Computed values

According to revTPSS, AlB2-type titanium diboride has a c33 of 473 GPa, a c44 of 286 GPa and a c66 of 307 GPa. Measurements on it find a C33 of 458.1 GPa (single crystal, 300 K), a C44 of 262.6 GPa (single crystal, 300 K) and a C66 of 302.7 GPa (resonant ultrasound spectroscopy).

According to PBE0, skutterudite rhodium triarsenide has a c33 of 266 GPa, a c44 of 85.9 GPa and a c66 of 85.9 GPa.

At the HSE06 level, delta′-LiAl3 shows a c33 of 148 GPa, a c44 of 39.9 GPa and a c66 of 39.9 GPa.

At the HSEsol level, filled skutterudite PrFe4P12 shows a c33 of 382 GPa, a c44 of 134 GPa and a c66 of 134 GPa.

According to optB86b-vdW, LaPdBi (space group F-43m) has a c33 of 133 GPa, a c44 of 28.9 GPa and a c66 of 28.9 GPa.

According to PBE+D3, C15 Laves phase TaV2 has a c33 of 279 GPa, a c44 of 34.8 GPa and a c66 of 34.8 GPa.

According to vdW-DF-cx, titanium tin carbide MAX phase has a c33 of 278 GPa, a c44 of 105 GPa and a c66 of 95.3 GPa.

At the PBE0 level, monoclinic Ca4GdO(BO3)3 (GdCOB) (space group Cm, #8) shows a c33 of 166 GPa, a c44 of 31.9 GPa and a c66 of 53.4 GPa.

At the rVV10 level, chromium aluminum carbide MAX phase shows a c33 of 349 GPa, a c44 of 132 GPa and a c66 of 134 GPa.

At the vdW-DF3-opt2 level, pyrope (Mg3Al2Si3O12) shows a c33 of 285 GPa, a c44 of 86.8 GPa and a c66 of 86.8 GPa. In the lab, it shows a C44 of 90 GPa (pyrope, garnet, single crystal, 298 K).

At the r2SCAN level, chalcopyrite ZnSiP2 (space group I-42d) shows a c33 of 148 GPa, a c44 of 77.6 GPa and a c66 of 75.2 GPa.

According to MS2, spinel zinc thiochromite has a c33 of 145 GPa, a c44 of 53.5 GPa and a c66 of 53.5 GPa.

At the rev-vdW-DF2 level, fluorite-type AuGa2 shows a c33 of 84.1 GPa, a c44 of 21.7 GPa and a c66 of 21.7 GPa.

At the RPBE level, rock-salt europium sulfide (space group Fm-3m, #225) shows a c33 of 112 GPa, a c44 of 27.6 GPa and a c66 of 27.6 GPa. Measurements on EuS (Fm-3m) find a C44 of 27.3 GPa (cubic, 77 K).

According to rVV10, dhcp lanthanum (space group P6_3/mmc, #194) has a c33 of 55.9 GPa, a c44 of 14.4 GPa and a c66 of 15.2 GPa.

At the optB88-vdW level, tetragonal CuInTe2 (copper indium telluride) (space group I-42d, #122) shows a c33 of 58.8 GPa, a c44 of 25.3 GPa and a c66 of 25.7 GPa.

At the BLYP level, CaCu5-type LaNi5 (space group P6/mmm) shows a c33 of 219 GPa, a c44 of 48.9 GPa and a c66 of 36.0 GPa. As measured, LaNi5 (P6/mmm) has a C33 of 230 GPa (hexagonal) and a C44 of 59.9 GPa (hexagonal).

According to revPBE, NaCl-type tin telluride has a c33 of 105 GPa, a c44 of 16.4 GPa and a c66 of 16.4 GPa. When SnTe (Fm-3m) is measured, the C44 is 9.7 GPa (single crystal).

At the r2SCAN+D4 level, Mo2N (space group I41/amd) shows a c33 of 432 GPa, a c44 of 48.7 GPa and a c66 of 165 GPa.

According to HSE06+D3, Ti2InC MAX phase has a c33 of 320 GPa, a c44 of 115 GPa and a c66 of 139 GPa.

According to HSEsol, alpha-beryllium hydride has a c33 of 97.4 GPa, a c44 of 33.3 GPa and a c66 of 26.3 GPa.

At the r2SCAN+D4 level, half-Heusler HfCoSb (space group F-43m, #216) shows a c33 of 307 GPa, a c44 of 81.9 GPa and a c66 of 81.9 GPa.

According to rVV10, cubic lutetium oxide has a c33 of 229 GPa, a c44 of 76.9 GPa and a c66 of 76.9 GPa.

According to LDA, Ni3Si (space group Pm-3m) has a c33 of 374 GPa, a c44 of 156 GPa and a c66 of 156 GPa.